Within PBEsol, Sc3Sn3Si2 (P-62m) (+3.6% shear strain between [1-100] and [11-20]) is found to have an average DOS within approximately ±0.2 eV of the Fermi level of 0.523 states/eV per atom, an elastic strain energy of -0.532 meV per atom and a stress in shear of 0.187 GPa.
Within r2SCAN+SOC, Ti₂BAs (Cmcm, #63) (at the lattice parameters of Zr₂BAs) is found to have a calculated E_g of 0.00 eV.
Sr₂UCu₂S₅ (C2/m, #12) (+3% shear, axes [001] and [010]) was studied in optPBE-vdW, where its total magnetic moment per atom equals 0.20 μ_B/atom.
HfMn2Ga5 (I4/mmm) (spins ferromagnetic) was studied in BEEF-vdW, where its total magnetic moment per atom equals 0.64 μ_B/atom.
Fe₂NiAl₃ (P4/mmm, #123) (at the lattice parameters of Fe₂IrAl₃) was studied in HLE17, where its total magnetic moment per atom equals 0.66 μ_B/atom.
Within AM05, CaIn2GeCl6 (R3) is found to have a hole effective mass (harmonic mean over directions) of 3.784 mₑ.
Within PBEsol, ordered CuAl₀.₅In₀.₅O₂ (R3̄m, #166) is found to have a formation energy from the elements of -1.54 eV per atom.
rhombohedral perovskite BiAlO₃ (-1% equibiaxial strain in (112̄0)) was studied in HSE06, where its calculated E_g equals 4.07 eV.
CuIn₂BiSe₂ (I4̄m2, #119) was studied in MACE-MPA-0 (machine-learned potential), where its lowest ω_opt(Γ) (< 0 if imaginary) equals 33.30 cm-1.
V₂B (I4/mcm, #140) (external pressure of 10 GPa) was studied in HSE06, where its calculated E_g equals 0.00 eV.
tungsten(IV) sulfide (WS₂) (P6̄m2, #187) was studied in r2SCAN+rVV10, where its calculated minimum direct band gap equals 1.943 eV. In experiments on WS2 (P63/mmc), the smallest direct gap is 1.97 eV (roughly, as the A exciton's energy, at an unstated temperature, by spectroscopic ellipsometry, on exfoliated multilayer flakes).
MgPdAu₆ (I4/mmm, #139) was studied in LDA, where its average DOS within approximately ±0.2 eV of the Fermi level equals 0.309 states/eV per atom.